## ZrTiSe4 [P2/m, #10], neutral point defect Ti(i), 24-atom supercell
rev-vdW-DF2 results
density of states within about 0.4 eV of the Fermi energy: 0.443 states/eV per atom

## FeGaF5 [C2/m]
GGA-PBE results
calculated electronic band gap: 0.45 eV

## rhombohedral BiFeO3, point defect Mn(Fe), site fraction 1/6
RPBE results
calculated maximum bandgap in the neighbourhood of the Fermi energy: 0.343 eV
calculated energy gap between occupied and unoccupied states: 0.343 eV

## WMoO6 [Cmcm, #63], point defect Ta(W), site fraction 1/4
PET-MAD-S 1.6 (machine-learned potential) results
ΔE_sub: -0.84 eV

## zinc-blende ZnO (110), 9.7 Å thick layer
GGA-PBEsol results
γ_surf: 1.05 J/m^2

## Ga3AlN3P (010) [Cm, #8], 8.3 Å thick layer
HSE results
EA: 3.37 eV

## MnP-type NiSi (100), 5.1 Å thick layer
GGA-PBEsol results
density of states within about 0.2 eV of the Fermi energy: 0.739 states/eV per atom

## LaCuOSe (100) [P4/nmm, #129], 6.0 Å thick layer
HSE results
calculated electronic band gap: 1.85 eV
measured: bulk LaCuOSe (P4/nmm): band gap 2.8 eV (direct)

## Ti2CGe MAX phase [P63/mmc, #194], point defect Al(Ge), 12.5% Al substitution
GGA-PBE results
density of states within about 0.4 eV of the Fermi energy: 0.408 states/eV per atom

## GaScO3 [C2/m], (100) surface, 12.7 Å film
r²SCAN results
EA: 2.80 eV

## Cs4Sb3P3 [Cm, #8]
GGA-PBEsol results
remark: doubtful: it includes the strain energy of another functional's geometry
formation energy from the elements: -0.38 eV/atom

## InGaAl2N4 [Cm, #8], point defect Ge(Al) (site 2 of 4), site fraction 1/8
SevenNet-l3i5+D3(BJ) (machine-learned potential) results
ΔE_sub: 2.89 eV

## Al9In3S14 [Pm]
GGA-PBEsol results
formation energy from the elements: -0.81 eV/atom

## Si7Ge [R3, #146]
GFN1-xTB (tight binding) results
ΔH_mix from the R-3 end members Ge and Si: -47.34 meV per atom

## zinc-blende ZnSe (110) [F-43m, #216], 17.9 Å thick layer
MS2 results
EA: 3.83 eV
measured: electron affinity 4.12 eV ((110) face, photoemission ionisation energy minus band gap)

## Mg5ZnAl4N8 [P1, #1]
HSE06@PBE results
calculated electronic band gap: 3.72 eV